Simulation summary

## AgInTe2 (I-42d), Bi substituting for Ag, 1 in 8
r²SCAN+rVV10 results
computed largest gap near E_F: 0.649 eV
computed energy of the lowest unoccupied state relative to the highest occupied state: 0.000 eV
experiment: undoped AgInTe2 (chalcopyrite, I-42d): band gap 0.96 eV

## SrHOI (P63mc), Te substituting for I, 1 in 8
HSE06+SOC results
computed largest gap near E_F: 2.442 eV
total magnetic moment per cell: 0.996 μ_B
maximum local spin moment: 0.530 μ_B
highest atom-resolved orbital moment m_L in absolute value: 0.453 μ_B

## rhombohedral Cd₃Se₃TeZn (R3m), neutral antisite selenium on the tellurium sublattice, calculated in a cell of 32 atoms
sX-LDA results
computed largest gap near E_F: 1.209 eV
computed energy of the lowest unoccupied state relative to the highest occupied state: 1.209 eV

## monoclinic Al₂As₃Ga₃P₂ (Cm), silicon on the phosphorus site (site 1 of 2), 1 of 6 replaced
DFT-PBEsol results
computed largest gap near E_F: 1.202 eV
computed energy of the lowest unoccupied state relative to the highest occupied state: 0.000 eV

## Cs4Cu2SbBi (Amm2), Zn substituting for Cu, 1 in 8
DFT-HSE06 results
computed largest gap near E_F: 0.924 eV
computed energy of the lowest unoccupied state relative to the highest occupied state: 0.162 eV
total magnetic moment per cell: 1 μ_B
maximum local spin moment: 0.091 μ_B

## 1T-S₂Ti, iron on the titanium site, with 11.1% iron
DFT-HSE06 results
remark: doubtful: the moment doesn't fit the electron count, so bands are partly filled on this k-mesh
computed largest gap near E_F: 0.593 eV
computed energy of the lowest unoccupied state relative to the highest occupied state: 0.000 eV
total magnetic moment per cell: 0.996 μ_B
maximum local spin moment: 1.411 μ_B
experiment: S2Ti (P-3m1): band gap 0.3 eV (give or take 0.1, an indirect gap, at an unstated temperature, by angle-resolved photoemission, on a nearly stoichiometric sample)

## orthorhombic LaO₃Y, lutetium on the lanthanum site, with 12.5% lutetium
HISS results
computed largest gap near E_F: 7.128 eV
computed energy of the lowest unoccupied state relative to the highest occupied state: 7.128 eV

## orthorhombic Ba₂Bi₂O₇ (Imma), antimony on the bismuth site (site 1 of 2), 1 of 8 replaced
DFT-r2SCAN results
computed largest gap near E_F: 0.547 eV
computed energy of the lowest unoccupied state relative to the highest occupied state: 0.547 eV

## monoclinic CdMg₄O₆Zn (C2/m)
LMBJ results
computed largest gap near E_F: 4.571 eV
computed energy of the lowest unoccupied state relative to the highest occupied state: 4.571 eV

## tetragonal BiMgRb (P4/nmm), antimony on the bismuth site, 1 of 8 replaced
DFT-HSE06 results
computed largest gap near E_F: 0.977 eV
computed energy of the lowest unoccupied state relative to the highest occupied state: 0.977 eV

## monoclinic CrO₅P (Cc)
HSE12 results
computed largest gap near E_F: 3.667 eV
computed energy of the lowest unoccupied state relative to the highest occupied state: 3.667 eV
maximum local spin moment: 1.015 μ_B

## Rb2Pt3S4 (Fmmm), neutral H interstitial, 36-atom cell
r²SCAN+D3(BJ) results
computed largest gap near E_F: 0.961 eV
computed energy of the lowest unoccupied state relative to the highest occupied state: 0.435 eV

## cubic O₇V₂Zr (Pa-3)
PBE0 results
computed largest gap near E_F: 4.898 eV
computed energy of the lowest unoccupied state relative to the highest occupied state: 4.898 eV
experiment: optical gap 2.05 eV (ceramic, 298 K, UV-vis absorption)

## MnHfAs2O8 (I-4m2)
r²SCAN+rVV10 results
remark: not the ground state
computed largest gap near E_F: 1.849 eV
computed energy of the lowest unoccupied state relative to the highest occupied state: 1.849 eV

## rhombohedral BaO₃Ti
DD-r²SCANH results
computed largest gap near E_F: 4.129 eV
computed energy of the lowest unoccupied state relative to the highest occupied state: 4.129 eV
experiment: BaO3Ti (perovskite): band gap 3.4 eV (thermal gap (electron-hole ionisation enthalpy), extrapolated to 0 K)

## La2CoCrO6 (R-3)
DFT-HSE06 results
computed largest gap near E_F: 2.950 eV
computed energy of the lowest unoccupied state relative to the highest occupied state: 2.950 eV
maximum local spin moment: 2.519 μ_B